DFT results

α-Co [No. 194], at a pressure of 5 GPa by DFT (PBEsol) => net magnetization 1.56 μ_B/atom [measured: Co (P63/mmc) at ambient pressure: saturation moment per atom 1.72 μB (single crystal, Magnetization curves down to 2.4 K)]
Ag2Co2AlGaO6 [No. 25], biaxial ε∥ = -1.2%, (001) plane by DFT (PBE) (remark: not the ground state) => net magnetization 0.51 μ_B/atom
Gd2Pd3Si5 [Ibam] by PBE+U => net magnetization 0.00 μ_B/atom
MoReTe4 [No. 187], at a pressure of 2 GPa by rev-vdW-DF2 (remark: doubtful) => net magnetization 0.05 μ_B/atom
NaCrSe2 [R-3m], on the lattice of NaCrS2 by DFT (PBEsol) => net magnetization 0.75 μ_B/atom
Re3Fe3Pt2 [No. 38], uniaxially strained by -4.5% along [001] by r2SCAN meta-GGA => net magnetization 0.79 μ_B/atom
Mn2PdAu [No. 225] by LDA (VWN) (remark: not the ground state) => net magnetization 2.05 μ_B/atom
SVO4F [Pnma] by r2SCAN meta-GGA => net magnetization 0.29 μ_B/atom
Nb2CoC2 [No. 127] by DFT (PBE) => net magnetization 0.04 μ_B/atom
Mo6Mn6C [Fd-3m] by DFT (PBE) => net magnetization 0.17 μ_B/atom
hexagonal MnNiGe, uniaxially strained by +3% along [1-100] by DFT (PBEsol) => net magnetization 0.99 μ_B/atom
CuF2 [No. 61], uniaxially strained by +1% along [100] by r2SCAN+D3(BJ) => net magnetization 0.00 μ_B/atom
H12CuSnN2O6 [P-1], -1.5% biaxial strain in the (100) plane by HSE06 hybrid DFT => net magnetization 0.05 μ_B/atom
VNbSe4 [No. 65] by r2SCAN meta-GGA => net magnetization 0.28 μ_B/atom
Fe6PtNi [No. 123], uniaxial strain ∥ [100]: -1.5%, transverse dimensions constant by DFT (PBE) => net magnetization 2.16 μ_B/atom
Fe2AsBr [No. 156], at a pressure of 4 GPa by rVV10 => net magnetization 0.00 μ_B/atom
Mn2AuPdNi4 [Pmmm] by r2SCAN meta-GGA => net magnetization 1.31 μ_B/atom
LaCeBr6 [P-6], +1.5% uniaxial strain along [0001] by PBE+D3 => net magnetization 0.12 μ_B/atom
RuCo [No. 166] by optB86b-vdW => net magnetization 0.00 μ_B/atom
cubic Laves phase HfCo2 by optB88-vdW => net magnetization 0.18 μ_B/atom
CoZnSiO4 [No. 74] by DFT (PBEsol) => net magnetization 0.00 μ_B/atom
HfVO4 [No. 26], uniaxially strained by +1% along [001] by DFT (PBE) => net magnetization 0.17 μ_B/atom
Mg2FeV2O8 [Cmce] by PBE+U => net magnetization 0.31 μ_B/atom
Mn2CrSO7 [P21] by r2SCAN meta-GGA => net magnetization 0.46 μ_B/atom
Mn2Fe2PdNi11 [Amm2] by DFT (PBEsol) => net magnetization 1.20 μ_B/atom
MnFe5 [No. 164], biaxial ε∥ = -1.5%, (0001) plane by r2SCAN meta-GGA => net magnetization 2.02 μ_B/atom
ErAgOS [I-4m2] by DFT (PBE) => net magnetization 0.72 μ_B/atom
V2HfMoS8 [No. 65] by DFT (PBE) => net magnetization 0.18 μ_B/atom
CdMnSSe [No. 160] by DFT (PBEsol) (remark: not the ground state) => net magnetization 1.25 μ_B/atom
RuCoCdAl [P4mm] by DFT (PBE) => net magnetization 0.30 μ_B/atom
Co3Pt2Cu3 [P4mm], +5.4% shear strain between [001] and [110] by LAK => net magnetization 0.82 μ_B/atom
B2 FeCo [Pm-3m] by WC => net magnetization 2.26 μ_B/atom [measured: saturation moment per atom 2.35 μB (CuZn type, 0 K, ordered state)]